| compound | symmetry | case | functional | remark | result | experimental value |
|---|---|---|---|---|---|---|
| SnCrTe₃ | - | ultrathin sheet | DFT-PBE | - | magnetization M 0.60 μB per atom | - |
| ZnFe2S4 | Fd-3m | - | DFT-PBEsol | - | largest on-site spin moment 0.909 μ_B | - |
| ZrNb₃Si₄ | Pmm2, no. 25 | - | MACE-MPA-0 (machine-learned potential) | without LO-TO splitting | top zone-centre optical mode 362 cm^-1 | - |
| BaCaTi2O6 | P4/mmm | at 8 GPa | DFT-PBE | doubtful | harmonic average of the effective mass of holes over crystal directions 1.194 mₑ | - |
| La₃Ni₁₃C₂ | P6/mmm, no. 191 | - | DFT-PBE | - | a-axis length 5.078 Å; c 10.77 Å | - |
| Si₄C₃Ge | P3m1, no. 156 | - | DFT (LDA) | doubtful: it includes the strain energy of another functional's geometry | E_form 0.06 eV per atom | - |
| NiHgSi₄ | P4/mmm, no. 123 | at 6 GPa | DFT-PBE | - | density of electronic states g(E) within roughly 0.2 eV on either side of the Fermi level 0.432 states/eV per atom | - |
| AlScO₃ | Pm3̄m, no. 221 | - | DFT-PBE | - | compression modulus 203 GPa | AlScO3 (orthorhombic perovskite, Pnma): bulk modulus = 218 GPa (298 K) |
| rock-salt cadmium telluride | - | - | DFT-PBE | doubtful | density of electronic states g(E) within roughly 0.2 eV on either side of the Fermi level 0.454 states/eV per atom | - |
| NiCu | Cmmm, no. 65 | - | DFT-PBEsol | - | E_form 0.06 eV per atom | - |
| B1 aluminum nitride | - | - | LAK | - | computed minimum direct energy gap 6.951 eV | AlN (F-43m): smallest direct gap = 5.93 eV (film, spectroscopic ellipsometry) |
| Cd₆S₂Se₃Te | P3m1, no. 156 | - | DFT (LDA) | - | elastic stiffness coefficient c44 13.46 GPa; Poisson's ratio (Voigt–Reuss–Hill average) 0.375; vL (polycrystal) 3.716 km/s; S-wave velocity of the polycrystalline material 1.660 km/s; Debye temperature (elastic) 186.1 K | - |
| CoNi₃Si₈ | Cmmm, no. 65 | +1.6% strain along [010], no Poisson relaxation | DFT (r2SCAN) | - | density of electronic states g(E) within roughly 0.4 eV on either side of the Fermi level 0.166 states/eV per atom; strain energy 2.538 meV/atom; uniaxial normal stress (compression negative) 3.882 GPa | - |
| CsRb | P4/mmm, no. 123 | biaxially strained by -3.6% in the (001) plane, cell otherwise fixed | AM05 | - | density of electronic states g(E) within roughly 0.2 eV on either side of the Fermi level 1.005 states/eV per atom; Fermi-surface average of vF 4.614 10⁵ m/s | - |
| Mn₂Fe₅CoB₄ | Pm, no. 6 | - | PET-OMat-S (machine-learned potential) | without LO-TO splitting | top zone-centre optical mode 561 cm^-1 | - |
| W₄S₅Te₃ | Cm, no. 8 | -1.2% (100) biaxial strain | MACE-MPA-0+D3(BJ) (machine-learned potential) | - | strain energy 3.849 meV/atom; direction-averaged in-plane stress σip (positive for tension) -2.565 GPa | - |